Simulation summary

compound & space group & system & functional & remark & result & expt. \\
\hline
Pd4InGaAl4 & C2/m, No. 12 & at 3 GPa & MS-PBEl & - & electronic density of states near the Fermi level (within about 0.2 eV) 0.247 states/eV per atom & - \\
Au$_2$Hg$_2$Sc$_2$TeS$_5$ & P1 & - & vdW-DF-cx & doubtful: it includes the strain energy of another functional's geometry & E$_f$ -0.77 eV/atom & - \\
CuAg$_2$C$_3$N$_3$S$_3$ & Cm & +1.2% equibiaxial strain in (001) & HSE12s & - & calculated direct band gap 3.678 eV; energy relative to the unstrained structure 0.285 meV per atom; average in-plane normal stress (+ tensile, − compressive) 0.501 GPa & - \\
HfCu2 & P6/mmm & +2.25% biaxial strain in the (0001) plane & PBEsol & - & calculated bandgap energy 0.00 eV & - \\
Rb2NaRhF6 & Fm-3m & on the lattice of K2NaRhF6 & LDA & - & CBM effective mass 1.75 m_e & - \\
Na$_2$TeBr$_3$Cl$_3$ & Cm & - & HSE12 & - & calculated direct band gap 3.510 eV & - \\
NaGeN & P6$_3$mc & - & WC & - & E$_f$ -0.32 eV/atom & - \\
Al$_2$CS & P$\bar{4}$m2 & - & PBEsol & - & E$_f$ -0.53 eV/atom & - \\
ordered Zr$_{0.25}$Ti$_{0.75}$Si & Pm & - & PBEsol & - & E$_f$ -0.87 eV/atom & - \\
Hf$_2$CoN & Cmcm & - & r2SCAN & without LO-TO splitting & ω$_{max}$(Γ) 488 cm-1 & - \\
Sn2Sb2Te3Se2 & Cm & - & r2SCAN & - & density ρ 5.897 g cm⁻³; mean nearest-neighbour distance 2.857 Å; lattice constant a 13.71 Å; cell length b 6.042 Å; unit cell dimension c 9.731 Å; β angle of the conventional unit cell 134.4 ° & - \\
InAlSe$_3$ & C2/m & - & HSE06+D3(BJ) & - & softest optical mode frequency at q = 0 (negative if unstable) 40.63 cm-1 & - \\
ZrAuIn & P6$_3$mc & - & rev-vdW-DF2 & - & calculated bandgap energy 0.00 eV & - \\
LaRhPdAu & Pmmm & - & TPSS & - & E$_f$ -0.61 eV/atom & - \\
CuAgHgSiTe$_4$ & I$\bar{4}$ & - & LDA & - & mean atomic volume 28.0 Å3/atom & - \\
CsRbK$_2$OI$_2$ & I4mm & - & PET-MAD-S 1.6 (machine-learned potential) & - & bulk modulus 13 GPa & - \\
CsAgHgSe$_2$ & I$\bar{4}$m2 & - & r2SCAN & - & mean atomic volume 29.4 Å3/atom & - \\
ordered Mg$_{0.5}$Zn$_{0.5}$O & P$\bar{3}$m1 & under an applied pressure of 20 GPa & HSE06 & - & calculated direct band gap 4.307 eV & Mg0.5Zn0.5O (alloy, P63mc): band gap = 4.5 eV (film) \\
Mn2GaSi & Cmmm & - & PBEsol+SOC & - & net magnetic moment μ 0.97 μB/atom & - \\
FeGe$_3$Se$_2$Te$_2$ & Cm & - & LDA & not the ground state & electronic density of states near the Fermi level (within about 0.2 eV) 0.883 states/eV per atom; spin polarisation of the electronic states near the Fermi level -66.50 %; maximum local spin moment 2.775 Bohr magnetons & - \\
V$_2$NbNi & P4/mmm & - & MS0 & - & electronic density of states near the Fermi level (within about 0.2 eV) 1.364 states/eV per atom; mean Fermi speed 2.453 10⁵ m/s & - \\
K$_3$F$_2$Br & Immm & uniaxial strain ε = +1.5% along [100] & SG4 & - & mean atomic volume 25.8 Å3/atom & - \\
ordered SrS$_{0.75}$Se$_{0.25}$ & Pm$\bar{3}$m & - & PET-OMAD-S (machine-learned potential) & - & E$_f$ -2.17 eV/atom & - \\
Zn2SSe & P3m1 & +2.25% uniaxial strain along [0001] & r2SCAN & - & lattice constant a 3.881 Å; unit cell dimension c 6.556 Å; density ρ 4.695 g cm⁻³; mean nearest-neighbour distance 2.379 Å; shortest S–neighbor distance in the first coordination shell 2.358 Å; longest S–neighbour distance in the first coordination sphere 2.371 Å & - \\